Calculated properties

ZrGeO4 (Cmmm); PBEsol; static ε_r 24.4
trigonal GaIn2Sb3 (P3m1); r2SCAN; DOS within ~0.2 eV of E_F 0.024 states/eV per atom; G_Hill 25.03 GPa; Hill Young's modulus E_H 63.55 GPa; C11 82.57 GPa; C12 28.81 GPa; C13 24.76 GPa
hexagonal TiSiO4 (P-6m2), uniaxial ε_[1-100] = +3%, ε_⊥ = 0; LDA (remark: doubtful); m_e* 6.77 m_e
nickeline (NiAs) (P6_3/mmc); PBEsol; atomic volume 14.0 A^3/atom; vs measured: volume = 14.07 Å³/atom (diffraction)
2H-SiC (P63mc), started as wurtzite; LDA (remark: doubtful: it includes the strain energy of another functional's geometry); energy relative to the P63mc (form 1) phase 3.07 meV/atom
cubic Mg3SbH3 (Pm-3m); PBEsol (remark: without LO-TO splitting); ω_max(Γ) 567 cm^-1
tetragonal ordered Zr0.5Hf0.5O2 (P-4m2), (001)-plane biaxial strain: +1%; AM05; elastic strain energy 3.715 meV/atom; mean biaxial stress (tension positive) 5.587 GPa
cubic Al4ZnMgO8 (F-43m), (111)-plane biaxial strain: -0.75%; PBEsol; lattice constant a 8.072 Å; ρ 4.112 g cm⁻³; average distance from each atom to its closest neighbor 1.915 Å; minimum first-shell coordination distance d_min of O 1.905 Å; longest O–X distance (X = first-shell neighbor) 1.948 Å; relative change in the (111) interplanar spacing 0.411 %
tetragonal Cr2Nb2CN (P4mm), uniaxial ε_[100] = -4.5%, ε_⊥ = 0; LDA; DOS within ~0.2 eV of E_F 0.359 states/eV per atom; elastic strain energy 43.87 meV/atom; uniaxial stress σ (positive in tension) -30.28 GPa
HfZrTi2O8 (I-4), +1.5% biaxial strain in the (001) plane, other dimensions held; PBEsol; calculated energy gap 3.02 eV
monoclinic Sn2CuAg5 (P2_1/m), uniaxial ε_[001] = +2.4%, ε_⊥ = 0; PET-OMat-S (machine-learned potential); elastic strain energy 2.706 meV/atom; uniaxial stress σ (positive in tension) 1.865 GPa
monoclinic GeSi2N4 (Pm); PBEsol; minimum first-shell coordination distance d_min of Si 1.722 Å; longest Si–X distance (X = first-shell neighbor) 1.773 Å
rutile SnO2 (P4_2/mnm), (001)-plane biaxial strain: +0.8%; rigid-ion Morse (force field); elastic strain energy 1.951 meV/atom; mean biaxial stress (tension positive) 3.202 GPa
tetragonal WMgO4 (I4_1/amd); PBEsol; average high-frequency dielectric constant 3.435; n_avg (long-wavelength limit, mean over directions) 1.853; n_e − n_o 0.033; vs measured: WMgO4 (P2/c): refractive index = 2.2027 (at 633 nm, greatest principal value, prism coupler)
rhombohedral InScY2N4 (R3m); PBEsol; m_e* 0.38 m_e
monoclinic AlGaIn2Sc4N8 (Cm), uniaxial [010] strain of +4.5%; MACE-MPA-0+D3(BJ) (machine-learned potential); elastic strain energy 20.88 meV/atom; uniaxial stress σ (positive in tension) 12.98 GPa
tetragonal CuHfGe (I4/mmm); PBE; DOS within ~0.2 eV of E_F 0.272 states/eV per atom
Al3GaB2N6 (P1); HSE06; calculated energy gap 5.93 eV
trigonal Zn3CdS2Se2 (P3m1), uniaxial [1-100] strain of -1.2%; SevenNet-0+D3(BJ) (machine-learned potential); atomic volume 22.3 A^3/atom
monoclinic MnSrSi2O6 (C2/c); r2SCAN; magnetization M 0.00 μB per atom
trigonal InGaCu2O4 (P-3m1); HSE06; calculated energy gap 1.87 eV
hexagonal Cu10ScSr (P6/mmm), uniaxial [0001] strain of +3%; PBE; DOS within ~0.4 eV of E_F 0.493 states/eV per atom; elastic strain energy 5.827 meV/atom; uniaxial stress σ (positive in tension) 3.919 GPa
MgZn3Cd2O6 (Cm), -2% biaxial strain in the (100) plane; PW91; m_e* 0.14 m_e
InAlSb2 (R3m), +0.75% biaxial strain in the (0001) plane; HSE06@PBE; calculated smallest valence-to-conduction band gap at the same k-point 1.016 eV
La2MnSe2Te2, 2D slab; HSE06; largest local spin magnetic moment μ_spin 4.519 Bohr magnetons
PtPdNi2Si4 (Pm); rSCAN (remark: doubtful: it includes the strain energy of another functional's geometry); formation energy per atom -0.52 eV/atom
tetragonal SnHfPb2O6 (I4/m), (100)-plane biaxial strain: +1.6%; SevenNet-l3i5 (machine-learned potential); atomic volume 14.3 A^3/atom
cubic PbS (Fm-3m), at the lattice parameters of PbSe; PBE; average distance from each atom to its closest neighbor 3.109 Å; average S-site bond length (6 nearest neighbors) 3.109 Å
tetragonal NiMnAl2 (P4/mmm), (100)-plane biaxial strain: -4.5%; PBE; magnetization M 0.53 μB per atom; vs measured: unstrained Ni0.5Mn0.5Al (alloy, Pm-3m): saturation moment per atom = 0.385 μB (4 K, vibrating sample magnetometry)
orthorhombic Ti2ScKO6 (Amm2); HSE06; calculated smallest valence-to-conduction band gap at the same k-point 4.646 eV
monoclinic TaGeSi (Cm); PBE; formation energy per atom -0.24 eV/atom
AuSn2 (Fm-3m); PBE; ρ 9.171 g cm⁻³; average distance from each atom to its closest neighbor 2.945 Å; lattice constant a 6.801 Å; average Au-site bond length (8 nearest neighbors) 2.945 Å; vs measured: AuSn2 (ε, orthorhombic, Pbca): density = 10.07 g/cm³